DFT results

crystal & space group & method & mean atomic volume [Å³ per atom] & experimental value \\
\hline
tetragonal Hf₂Os₄ScZr & I4/mmm & r2SCAN meta-GGA & 17.0 & - \\
baddeleyite-type NOTa & - & r2SCAN meta-GGA & 10.7 & volume = 10.76 Å³/atom (diffraction) \\
Hg2GeTe4 & I-4 & r2SCAN+rVV10 & 32.6 & - \\
monoclinic Ba₂NiO₆Te & C2/m & r2SCAN+U & 14.0 & Ba2NiO6Te (R-3m): volume = 13.87 Å³/atom (diffraction) \\